When Sc5AsTe5 (space group C2/m) is calculated with r2SCAN+rVV10, the volume is 26.0 Å³/atom.

We ran r2SCAN+rVV10 on a disordered solid solution of AgAl(Te0.25S0.75)2 (space group I-42d) and found that its volume is 23.0 Å³/atom.

We ran r2SCAN+rVV10 on SnTaSe4 (space group C2/c) and found that its volume is 26.6 Å³/atom.

When a disordered solid solution of Al4C1.875Si1.125 (space group P1) is calculated with r2SCAN (remark: The cell didn't keep the structure that is given, since its atoms moved up to 1.7 Å from their sites and it was strained by 4%, so its values are those of a distorted form), the volume is 14.5 Å³/atom.

We ran r2SCAN on a random alloy of Nb1.5Ta1.5B4 (space group Immm) and found that its volume is 10.4 Å³/atom.

When a disordered solid solution of (Ga0.875As0.125)2O3 (space group C2/m) is calculated with r2SCAN, the volume is 10.9 Å³/atom.

We ran r2SCAN+U on Ba2CoSi2O7 (space group P-421m) and found that its volume is 15.3 Å³/atom. Experimentally, it has a volume of 14.85 Å³/atom (293 K, diffraction).

We ran r2SCAN+rVV10 on Sc3OCl7 (space group P3m1) and found that its volume is 23.0 Å³/atom.

When a disordered solid solution of SiGe (37.3% Ge) (space group Fd-3m) is calculated with r2SCAN, the volume is 21.0 Å³/atom.

We ran r2SCAN on a disordered solid solution of Ti2GaC0.25N0.75 (space group P6_3/mmc) and found that its volume is 13.1 Å³/atom.

We ran r2SCAN on a disordered solid solution of Zr0.875Sn0.125O2 (space group P2_1/c) and found that its volume is 11.8 Å³/atom.

We ran r2SCAN+rVV10 on SiAs2 (space group C2/m) and found that its volume is 23.7 Å³/atom. Experimentally, SiAs2 (Pa-3) has a volume of 18.21 Å³/atom (diffraction).

When a disordered solid solution of (Ag0.25Cu0.75)2CdSiS4 (space group Pmn2_1) is calculated with r2SCAN, the volume is 19.8 Å³/atom.

When C8H6Cl2Cu2N4 (space group P2_1/c) is calculated with r2SCAN+rVV10, the volume is 11.3 Å³/atom. In the lab, it shows a volume of 11.96 Å³/atom (296 K, diffraction).

When Dy2Mo2O7 (space group I4_1/a) is calculated with r2SCAN+U, the volume is 12.4 Å³/atom.

When V2Te3 (space group C2/m) is calculated with r2SCAN+rVV10, the volume is 25.8 Å³/atom.

We ran r2SCAN+rVV10 on ZnTe (space group P-3m1) and found that its volume is 28.2 Å³/atom. As measured, ZnTe (F-43m) has a volume of 28.22 Å³/atom (diffraction).

When Gd4B3C4 (space group P2/m) is calculated with r2SCAN, the volume is 14.4 Å³/atom. In experiments on Gd4B3C4 (P-1), the volume is 14.27 Å³/atom (293 K, diffraction).

When Y4Al4O11 (space group P1) is calculated with r2SCAN, the volume is 10.7 Å³/atom.

We ran r2SCAN+rVV10 on a disordered solid solution of CuAl(Te0.625Se0.375)2 (space group I-42d) and found that its volume is 24.8 Å³/atom.

When rocksalt HoSe (space group Fm-3m) is calculated with r2SCAN, the volume is 23.2 Å³/atom. In the lab, it shows a volume of 22.74 Å³/atom (diffraction).

We ran r2SCAN+rVV10 on Rb2Sb2Se3S (space group P1) and found that its volume is 34.4 Å³/atom.

When BaCdCoF6 (space group P-31c) is calculated with r2SCAN+U, the volume is 16.9 Å³/atom.

When a random alloy of Fe0.75Co0.25Pt (space group P4/mmm) is calculated with r2SCAN, the volume is 13.8 Å³/atom.